First-principles data

We ran PBEsol on WSiGe (P3212, trigonal) ([0001] axis strained uniaxially by -1.5%) (remark: without LO-TO splitting) and found that its maximum zone-center phonon frequency (no LO-TO splitting) is 377 cm⁻¹. When HCdSCl (P63mc) is calculated with PBE (remark: without LO-TO splitting), the maximum zone-center phonon frequency (no LO-TO splitting) is 2597 cm⁻¹. When SnGe2O6 (C2/c, monoclinic) ((001) biaxial strain, ε = -0.5%) is calculated with rigid-ion Morse (force field) (remark: without LO-TO splitting), the maximum zone-center phonon frequency (no LO-TO splitting) is 1027 cm⁻¹. We ran PET-OMAD-S+D3(BJ) (machine-learned potential) on HfZrCl8 (P2) (remark: without LO-TO splitting) and found that its maximum zone-center phonon frequency (no LO-TO splitting) is 397 cm⁻¹. When wurtzite zinc oxide ((0001) biaxial strain, ε = +3%) is calculated with PBEsol (remark: without LO-TO splitting), the maximum zone-center phonon frequency (no LO-TO splitting) is 505 cm⁻¹. Measurements on unstrained ZnO (P63mc) find a highest zone-centre phonon of 551.7 cm⁻¹ (single crystal, 10 K, inelastic neutron scattering). When ordered BaZr0.5Ti0.5O3 (Amm2, orthorhombic) ((100) biaxial strain, ε = -1%) is calculated with PBE (remark: without LO-TO splitting), the maximum zone-center phonon frequency (no LO-TO splitting) is 670 cm⁻¹. When ordered Zr0.4Ti0.6N (C2/m, monoclinic) is calculated with MACE-MPA-0 (machine-learned potential) (remark: without LO-TO splitting), the maximum zone-center phonon frequency (no LO-TO splitting) is 547 cm⁻¹. We ran PBEsol on the Li-Ba-Ga compound Li2BaGa2 (I4/mmm, tetragonal) (remark: without LO-TO splitting) and found that its maximum zone-center phonon frequency (no LO-TO splitting) is 316 cm⁻¹. When ordered Cd0.5Zn0.5S0.75Se0.25 (P3m1, trigonal) ((0001) biaxial strain, ε = -1.5%) is calculated with PET-OMAD-S (machine-learned potential) (remark: without LO-TO splitting), the maximum zone-center phonon frequency (no LO-TO splitting) is 336 cm⁻¹. When ordered SnSr0.5Ca0.5Ti2O6 (I4/mmm, tetragonal) is calculated with LDA (remark: without LO-TO splitting), the maximum zone-center phonon frequency (no LO-TO splitting) is 854 cm⁻¹. When GeSi7 (P-4m2) (-1% biaxial strain in the (001) plane) is calculated with revPBE (remark: without LO-TO splitting), the maximum zone-center phonon frequency (no LO-TO splitting) is 496 cm⁻¹. We ran PBE+D3 on wurtzite indium nitride (remark: without LO-TO splitting) and found that its maximum zone-center phonon frequency (no LO-TO splitting) is 558 cm⁻¹. Measurements on InN (F-43m) find a highest zone-centre phonon of 457 cm⁻¹ (film, Raman scattering). When 2H-WSSe ((0001) biaxial strain, ε = +2%) is calculated with PET-OMat-S+D3(BJ) (machine-learned potential) (remark: without LO-TO splitting), the maximum zone-center phonon frequency (no LO-TO splitting) is 414 cm⁻¹. In the lab, WSSe (P3m1) shows a highest zone-centre phonon of 422 cm⁻¹ (film, 1 layer, 10 K, Raman). We ran PBE+D3(BJ) on the tin titanium sulfide SnTi2S6 (P-3m1, trigonal) (remark: without LO-TO splitting) and found that its maximum zone-center phonon frequency (no LO-TO splitting) is 382 cm⁻¹. We ran PBE on cubic MgPb2TeO6 ((001) biaxial strain, ε = +0.5%) (remark: without LO-TO splitting) and found that its maximum zone-center phonon frequency (no LO-TO splitting) is 725 cm⁻¹. When unstrained MgPb2TeO6 (Fm-3m) is measured, the highest zone-centre phonon is 761 cm⁻¹ (powder, Raman). When ordered Cs0.5Rb0.5I (P-3m1, trigonal) is calculated with PBE (remark: without LO-TO splitting), the maximum zone-center phonon frequency (no LO-TO splitting) is 76 cm⁻¹. When the Zr-V-Mn compound Zr2V3Mn (R-3m, rhombohedral) is calculated with MACE-MPA-0 (machine-learned potential) (remark: without LO-TO splitting), the maximum zone-center phonon frequency (no LO-TO splitting) is 200 cm⁻¹. We ran rev-vdW-DF2 on Mo4S2SeTe5 (P3m1) (remark: without LO-TO splitting) and found that its maximum zone-center phonon frequency (no LO-TO splitting) is 385 cm⁻¹. When Al5P4As (R3m) is calculated with PBE (remark: without LO-TO splitting), the maximum zone-center phonon frequency (no LO-TO splitting) is 459 cm⁻¹. When the tungsten germanide WGe (P-6m2, hexagonal) is calculated with PBEsol (remark: without LO-TO splitting), the maximum zone-center phonon frequency (no LO-TO splitting) is 285 cm⁻¹. When MgZnSn2O6 (R3) is calculated with r2SCAN (remark: without LO-TO splitting), the maximum zone-center phonon frequency (no LO-TO splitting) is 636 cm⁻¹. When HfSSe (P3m1, trigonal) ([0001] axis strained uniaxially by +3%) is calculated with PBE+D3(BJ) (remark: without LO-TO splitting), the maximum zone-center phonon frequency (no LO-TO splitting) is 304 cm⁻¹. When Sc3C2I (P-3m1, trigonal) is calculated with r2SCAN (remark: without LO-TO splitting), the maximum zone-center phonon frequency (no LO-TO splitting) is 586 cm⁻¹. When AsPTe3 (C2/m) is calculated with r2SCAN+rVV10 (remark: without LO-TO splitting), the maximum zone-center phonon frequency (no LO-TO splitting) is 287 cm⁻¹. We ran LDA on wurtzite AlSb (P63mc) (remark: without LO-TO splitting) and found that its maximum zone-center phonon frequency (no LO-TO splitting) is 327 cm⁻¹. Measurements on AlSb (F-43m) find a highest zone-centre phonon of 319 cm⁻¹ (infrared reststrahlen reflectivity). We ran r2SCAN+rVV10 on ε-indium monoselenide (remark: without LO-TO splitting) and found that its maximum zone-center phonon frequency (no LO-TO splitting) is 229 cm⁻¹. Experimentally, InSe (P-6m2) has a highest zone-centre phonon of 226 cm⁻¹ (Raman scattering). We ran non-SCC DFTB (tight binding) on zinc-blende silicon carbide ((001) biaxial strain, ε = +2%) (remark: without LO-TO splitting) and found that its maximum zone-center phonon frequency (no LO-TO splitting) is 651 cm⁻¹. As measured, unstrained SiC (3C (zinc blende), F-43m) has a highest zone-centre phonon of 797.5 cm⁻¹ (292 K, FTIR reflectance). We ran GFN1-xTB (tight binding) on ordered W0.5Mo0.5S2 (P-6m2, hexagonal) ((0001) biaxial strain, ε = +2%) (remark: doubtful: it relaxed to a cell whose proportions differ from the given one's by over 8%; without LO-TO splitting) and found that its maximum zone-center phonon frequency (no LO-TO splitting) is 431 cm⁻¹. When the W-Co-Cu-Al compound WCoCuAl (Pmm2, orthorhombic) is calculated with EAM (force field) (remark: doubtful: it relaxed to a cell whose proportions differ from the given one's by over 8%; without LO-TO splitting), the maximum zone-center phonon frequency (no LO-TO splitting) is 287 cm⁻¹. We ran PBE on a 2D slab of BiSbSe2Te (remark: without LO-TO splitting) and found that its maximum zone-center phonon frequency (no LO-TO splitting) is 180 cm⁻¹. We ran GFN1-xTB (tight binding) on ordered In0.5Ga0.5As0.75Sb0.25 (R3m, rhombohedral) (remark: without LO-TO splitting) and found that its maximum zone-center phonon frequency (no LO-TO splitting) is 247 cm⁻¹. We ran WC on CrSi2 (chromium disilicide) (Fm-3m, cubic) (remark: without LO-TO splitting) and found that its maximum zone-center phonon frequency (no LO-TO splitting) is 321 cm⁻¹. Experimentally, CrSi2 (P6222) has a highest zone-centre phonon of 456 cm⁻¹ (the highest Raman-active mode, at 295 K, by Raman spectroscopy, on a single crystal).